Simulation summary

Cs2(OH)Cl (P21/m) by hybrid DFT (HSE06) => calculated least direct gap 5.44 eV, calculated band gap with spin-orbit coupling 5.21 eV
K4MgCl6 (R-3c) by hybrid DFT (HSE06) => calculated least direct gap 6.42 eV
NaYI4 (#10) by hybrid DFT (HSE06) => calculated least direct gap 3.36 eV
Cd3BeSe4 (I-42m) by hybrid DFT (HSE06) => calculated least direct gap 2.03 eV, calculated band gap with spin-orbit coupling 1.89 eV
Cu2Al2TeS3 (C2) by hybrid DFT (HSE06) => calculated least direct gap 2.39 eV, calculated band gap with spin-orbit coupling 2.35 eV
CaHgO2 (#166) by hybrid DFT (HSE06) => calculated least direct gap 4.25 eV, calculated band gap with spin-orbit coupling 3.74 eV
orthorhombic LaInO3 (#62) by hybrid DFT (HSE06) => calculated least direct gap 4.31 eV, calculated band gap with spin-orbit coupling 4.31 eV
NdPS (#62) by hybrid DFT (HSE06) (remark: 4f levels left out) => calculated least direct gap 1.20 eV, calculated band gap with spin-orbit coupling 0.78 eV
Mg4TeSe3 (Pmn21) by HSEsol => calculated least direct gap 3.38 eV, density 3.48 g/cm³, energy above competing phases 26 meV/atom
LiTa3O8 (C2/c) by hybrid DFT (HSE06) => calculated least direct gap 5.05 eV, calculated band gap with spin-orbit coupling 4.93 eV
Zn2TeSe (#160) by HSE06+D3 => calculated least direct gap 1.58 eV, density 5.64 g/cm³, energy above competing phases 30 meV/atom [expt.: ZnSe0.5Te0.5 (alloy, F-43m): band gap 2.12 eV]
BaZn2(BO3)2 (#19) by hybrid DFT (HSE06) => calculated least direct gap 5.23 eV, calculated band gap with spin-orbit coupling 5.13 eV, density 4.53 g/cm³, energy above competing phases 4 meV/atom
CdAlAsSe (R3m) by hybrid DFT (HSE06) => calculated least direct gap 1.95 eV
Zn5Te4S (#82) by hybrid DFT (HSE06) => calculated least direct gap 2.37 eV, calculated band gap with spin-orbit coupling 2.11 eV
9R-BaMnO3 (#166) by hybrid DFT (HSE06) => calculated least direct gap 3.59 eV, calculated band gap with spin-orbit coupling 3.56 eV
CaSO4 (#63) by hybrid DFT (HSE06) => calculated least direct gap 7.55 eV
Ba2ZnS3 (Pnma) by hybrid DFT (HSE06) => calculated least direct gap 3.03 eV, calculated band gap with spin-orbit coupling 3.00 eV [expt.: band gap 3.18 eV (powder, optical absorption spectrum)]
TlDySe2 (#166) by r2SCANh (remark: 4f levels left out) => calculated least direct gap 2.84 eV, calculated band gap with spin-orbit coupling 1.85 eV
YPtSb (#216) by hybrid DFT (HSE06) => calculated least direct gap 0.79 eV, calculated band gap with spin-orbit coupling 0.57 eV [expt.: band gap 0.16 eV (high-temperature resistivity)]
Ba4FePaO8 (#65) by hybrid DFT (HSE06) => calculated least direct gap 3.45 eV
BaLu2Te4 (Pnma) by hybrid DFT (HSE06) => calculated least direct gap 1.33 eV, calculated band gap with spin-orbit coupling 1.07 eV
Hg2CdO2(SO4) (P-1) by hybrid DFT (HSE06) => calculated least direct gap 3.27 eV, calculated band gap with spin-orbit coupling 3.09 eV
Lu4Hf3O12 (#148) by hybrid DFT (HSE06) => calculated least direct gap 6.04 eV
K2NiF4-type Ba2ZrO4 by r2SCAN0 => calculated least direct gap 5.97 eV, density 6.10 g/cm³, energy above competing phases -10 meV/atom